DFT results

GeSiO4 [Fmmm, no. 69], at 8 GPa; DFT (r2SCAN); V/N: 18.1 Å3/atom
Ti-Mo-Al compound Ti3Mo3Al4 [Amm2, no. 38]; DFT (PBEsol); V/N: 15.5 Å3/atom
NaI [Pm-3m]; DFT-LDA; V/N: 30.0 Å3/atom [expt.: NaI (Fm-3m): volume = 33.90 Å³/atom (diffraction)]
cubic Laves phase ZrZn2; DFT (PBEsol); V/N: 16.1 Å3/atom [expt.: volume = 16.86 Å³/atom (diffraction)]
SOD-magnesium oxide; DFT-LDA; V/N: 14.1 Å3/atom [expt.: MgO (Fm-3m): volume = 9.34 Å³/atom (diffraction)]
Zr3GeO8 [I-42m, no. 121], -2% uniaxial strain along [110]; rigid-ion Morse (force field); V/N: 11.0 Å3/atom [expt.: unstrained Zr3GeO8 (I-42m): volume = 10.91 Å³/atom (diffraction)]
HfSn2Se6 [P-3m1]; rev-vdW-DF2; V/N: 25.9 Å3/atom
sodium niobium nitride (NaNbN2) [R-3m, no. 166]; MACE-MPA-0 (machine-learned potential); V/N: 12.4 Å3/atom